DFT results

Pt8Al in I4/mmm, no. 139, uniaxial strain ε = -3% along [001]
functional: GFN1-xTB (tight binding)
volume: 16.4 Å3/atom

TaSSe, sheet
functional: DFT (LDA)
lowest zone-center optical phonon frequency (negative if imaginary): 157.1 cm^-1

post-perovskite ferric oxide
functional: rigid-ion Morse (force field)
volume: 9.0 Å3/atom
experiment: Fe2O3 (R-3c): volume 10.09 Å³/atom (diffraction)

BeZnPb2As4 in P1, no. 1
functional: DFT (r2SCAN)
formation energy: -0.10 eV atom⁻¹

NiFe2TiO6 in R3
functional: DFT (r2SCAN)
remark: doubtful; without LO-TO splitting
highest Γ-point phonon frequency: 677 cm^-1

Ru9O10 in P-1, no. 2
functional: DFT (r2SCAN)
formation energy: -0.39 eV atom⁻¹

Sr2RuBiO6 in Fm-3m, no. 225
functional: DFT (PBEsol)
volume: 14.6 Å3/atom

WNi7 in Fm-3m, no. 225
functional: PBEsol+DMFT
highest long-lived on-site d-electron moment in the paramagnetic (PM) phase: 0.468 μ_B
largest equal-time local magnetic moment of any d shell: 1.038 μ_B
quasiparticle mass renormalisation: 1.911